Simulation summary

Experimentally, MnAs (Pnma) has a volume of 16.73 Å³/atom (diffraction). We ran DFT-r2SCAN on α-manganese monoarsenide (No. 194) and found that its volume per atom is 17.4 A^3/atom.
We ran DFT-r2SCAN on SrMgHf₂O₆ (No. 137) and found that its volume per atom is 12.4 A^3/atom.
We ran DFT-PBEsol on Pt₁₄CuGe (No. 160) and found that its volume per atom is 14.8 A^3/atom.
When SbTe2 (P-3m1) is calculated with r2SCAN+rVV10, the volume per atom is 31.8 A^3/atom.